PtPd3 (I4/mmm)
functional: PET-OMAD-S (machine-learned potential)
energy relative to the Pm-3m phase: 4.15 meV/atom

C2V2Zr (R-3m, #166)
functional: vdW-DF-cx
computed energy gap: 0.00 eV

CaSnS2 (P4/nmm), started as P21/m
functional: WC
average volume per atom: 23.2 Å3/atom

MoNb4Ta (Cmmm, #65), uniaxial strain ε = -2% along [100]
functional: r2SCAN+SOC
computed energy gap: 0.00 eV

shandite-type In2Ni3Se2
functional: GGA-PBEsol
lowest zone-center optical phonon frequency (negative if imaginary): 78.63 cm-1

ordered In0.5Ga0.5Te (R-3m, #166)
functional: PET-MAD-S 1.6 (machine-learned potential)
heat of formation: -0.32 eV/atom

CGe2Si5 (R3m, #160)
functional: optPBE-vdW
heat of formation: 0.26 eV/atom

Cs2Ba2AsSb (P4mm)
functional: HSE
computed energy gap: 1.46 eV

Al2CuTi (P4/mmm, #123), constrained to the ScCuAl2 lattice
functional: HISS
remark: without LO-TO splitting
ω_max(Γ): 314 cm-1

Pd8Te (I4/mmm, #139), uniaxial strain ε = -2% along [001]
functional: r²SCAN
remark: without LO-TO splitting
ω_max(Γ): 183 cm-1

Nb2Ru (P-3m1, #164)
functional: GGA-PBEsol
bulk elastic modulus: 236 GPa

Al3AsP2 (P-4m2, #115)
functional: SCAN+rVV10
direction-averaged hole mass mh (harmonic mean): 0.353 m_e

L12 FeNi3 (Pm-3m, #221), uniaxial strain ε = -1% along [110]
functional: EAM (force field)
average volume per atom: 11.1 Å3/atom
expt.: unstrained FeNi3 (Pm-3m): volume 11.14 Å³/atom (diffraction)

In2MnSnS4 (I-42m)
functional: GGA-PBEsol
max. Γ phonon freq. (computed cell): 346.1 cm-1
largest local spin magnetic moment μ_spin: 4.078 μB

Ge2Ti2VZr (P-4m2, #115)
functional: vdW-DF3-opt2
heat of formation: -0.51 eV/atom

Au2Pt (Immm, #71), constrained to the Rh2Pt lattice
functional: HSE
lowest zone-center optical phonon frequency (negative if imaginary): 126.0 cm-1

Ni7Cu (Fm-3m)
functional: LDA
average volume per atom: 10.1 Å3/atom

AuGaSc2 (Fm-3m, #225)
functional: r²SCAN
remark: doubtful
mean Fermi velocity ⟨vF⟩: 4.109 10⁵ m/s

AlB3Bi2P2 (Cmm2, #35)
functional: r2SCAN-L
electronic density of states near the Fermi level (within about 0.2 eV): 0.322 states/eV per atom

antiperovskite InNTi3, -2% equibiaxial strain in (001)
functional: LDA
average volume per atom: 13.8 Å3/atom

GaIrRhZn (F-43m, #216)
functional: MACE-MPA-0 (machine-learned potential)
heat of formation: -0.48 eV/atom

CN2Nb3 (P-62m, #189)
functional: GGA-PBEsol
remark: doubtful: two programs disagree under PBEsol
basal-plane resistivity due to electron-phonon scattering at 300 K: 22.91 μΩ-cm

Co2HfSi2 (I4/mmm, #139)
functional: RPA@r2SCAN
heat of formation: -0.61 eV/atom

O4SSb4Se (Pm, #6)
functional: r2SCAN+D4
max. Γ phonon freq. (computed cell): 633.8 cm-1

BiMn2 (P4/nmm, #129)
functional: HSE
remark: not the ground state
net magnetization: 2.96 Bohr magnetons per atom

K2FeGeTe4 (I-42m), -0.5% uniaxial strain along [001]
functional: r²SCAN
remark: without LO-TO splitting
ω_max(Γ): 252 cm-1

CoIr2 (P-3m1)
functional: SevenNet-l3i5 (machine-learned potential)
average volume per atom: 13.6 Å3/atom

Ca3CdO4 (Pmmm, #47), (001) in-plane biaxial strain of -1.5%, no out-of-plane cell relaxation
functional: r²SCAN
total energy per atom referenced to zero strain: 5.872 meV/atom
direction-averaged in-plane stress σip (positive for tension): -4.795 GPa

Hf2InNb2 (I4/mmm, #139)
functional: HSE
average volume per atom: 20.4 Å3/atom

AlMo2O8Tl (P-3m1, #164)
functional: MVS
computed energy gap: 4.04 eV

Ag2HgS2Se2Sn (Fmm2, #42)
functional: optPBE-vdW
average volume per atom: 27.6 Å3/atom

BGa3P4 (R3m, #160), uniaxial strain ε = +1% along [0001]
functional: GGA-PBEsol
average volume per atom: 18.0 Å3/atom